First-principles data

Task: estimate the PBE result for trigonal ordered Ge₀.₇₅Si₀.₂₅ [P3m1] (-0.5% uniaxial strain parallel to [0001]).
Answer: V/N 23 Å^3/atom

When MnPd (Pm-3m) is measured, a = 3.16 Å (β, CsCl type, approximate).
Q: What does PBEsol give for CsCl-type MnPd?
A: The cell length a is 3.050 Å, the theoretical density is 9.444 g/cc, the mean NN distance is 2.641 Å, the shortest Mn–neighbor distance in the first coordination shell is 2.641 Å and the longest Mn bond length in the first coordination shell is 2.641 Å.

Task: estimate the r2SCAN result for In2AlN2Sb [Pm].
Answer: DOS near E_F (about ±0.4 eV) 0.238 states/eV per atom

Task: estimate the PBE0 result for tetragonal ZnFe₂O₄ [I4₁/amd] (lattice fixed to that of CdFe₂O₄).
Answer: magnetization M 0.0 μB/atom

Q: What does PBE give for tetragonal Ca₆PAsCl₆ [P4/mmm]?
A: The cell length a is 5.748 Å, the c is 11.49 Å, the theoretical density is 2.445 g/cc and the mean NN distance is 2.858 Å.

Q: What does r2SCAN give for monoclinic Al₆N₅As [Cm]?
A: The V/N is 12 Å^3/atom.

Q: What does SevenNet-l3i5 (machine-learned potential) give for cubic TiNbCo₄ [F4̄3m]?
A: The wavenumber of the lowest-lying optical phonon at the Brillouin zone centre (negative if imaginary) is 58.48 cm⁻¹.

Q: What does PET-MAD-S 1.6 (machine-learned potential) give for trigonal Sn₂SiGe₃ [P3m1] (+2% equibiaxial strain in (0001), other strain components zero)?
A: The strain-induced change in total energy is 8.512 meV atom⁻¹ and the mean in-plane stress (negative in compression) is 2.485 GPa.

Q: What does WC give for orthorhombic Cu₃In₅Sn₃Sb [Amm2]?
A: The DOS near E_F (about ±0.4 eV) is 0.408 states/eV per atom.

Q: What does PET-OMat-S (machine-learned potential) give for trigonal ordered FeSe₀.₅Te₀.₅ [P3̄m1]?
A: The Hill-averaged shear modulus G_H is 29.02 GPa, the Hill-averaged Young's modulus is 78.11 GPa, the elastic stiffness c11 is 132.3 GPa, the elastic stiffness c12 is 63.30 GPa, the elastic stiffness c13 is 63.68 GPa and the elastic stiffness c33 is 114.9 GPa.

Q: What does PBE give for rhombohedral Sb (ε = +1% along [112̄0], all other strain components zero)?
A: The strain-induced change in total energy is 0.884 meV atom⁻¹ and the uniaxial stress σ (positive in tension) is 0.871 GPa.

Task: estimate the LDA result for CuI-V (remark: doubtful: it includes the strain energy of another functional's geometry).
Answer: energy relative to zinc blende 9.56 meV atom⁻¹

Task: estimate the PET-MAD-S 1.6 (machine-learned potential) result for hexagonal SnBiF [P6̄m2] (remark: without LO-TO splitting).
Answer: highest Γ-point phonon frequency 116 cm⁻¹

Task: estimate the HSE06 result for hexagonal MgZnNF [P6̄m2] (-3% equibiaxial strain in (0001), other strain components zero).
Answer: theoretical lowest direct band-gap energy E_dir 1.042 eV

Task: estimate the PBE result for SnSi [I212121].
Answer: theoretical density 4.421 g/cc, mean NN distance 2.525 Å, cell length a 6.035 Å, length of lattice vector b 6.046 Å and c 12.09 Å

Q: What does r2SCAN give for w-BN [P63mc] (+2% uniaxial strain along [0001])?
A: The strain-induced change in total energy is 7.380 meV atom⁻¹ and the uniaxial stress σ (positive in tension) is 19.55 GPa.

Task: estimate the PBEsol result for tetragonal MnCuCd₂ [P4/mmm] (+1.2% isotropic strain within the (001) plane).
Answer: theoretical band gap 0.0 eV

Task: estimate the PBEsol result for orthorhombic ordered W₀.₅Mo₀.₅ [Imma] (C2/m starting geometry).
Answer: DOS near E_F (about ±0.2 eV) 0.531 states/eV per atom and energy relative to the Imma phase 0.15 meV atom⁻¹

Q: What does PBE give for a sheet of WMoS4?
A: The hole eff. mass (directional harmonic avg.) is 0.488 mₑ.

Measurements on Ge0.25Si0.75 (diamond-type random alloy, Fd-3m) find a highest zone-centre phonon of 502 cm⁻¹ (film, 300 K, Raman scattering).
Q: What does GFN1-xTB (tight binding) give for rhombohedral ordered Ge₀.₂₅Si₀.₇₅ [R3m] (+2.4% equibiaxial strain in (0001), other strain components zero) (remark: without LO-TO splitting)?
A: The highest Γ-point phonon frequency is 393 cm⁻¹.

Q: What does rev-vdW-DF2 give for W2Sn2S5Se3 [Cm]?
A: The cell length a is 24.07 Å, the length of lattice vector b is 3.490 Å, the c is 6.720 Å, the theoretical density is 6.106 g/cc, the mean NN distance is 2.476 Å and the conventional unit cell angle β is 105.0 deg.

Task: estimate the rev-vdW-DF2 result for MnPS3 [C2/m].
Answer: shortest P–neighbor distance in the first coordination shell 2.044 Å and longest P bond length in the first coordination shell 2.210 Å

Task: estimate the PBE result for a free-standing 2D crystal of ZrSe₂.
Answer: CBM depth below vacuum 5.1 eV

As measured, GaAlO3 (alloy, R-3c) has a band gap of 6.45 eV (film, XPS energy-loss onset).
Task: estimate the PBE result for rhombohedral GaAlO₃ [R3c].
Answer: theoretical band gap 3.5 eV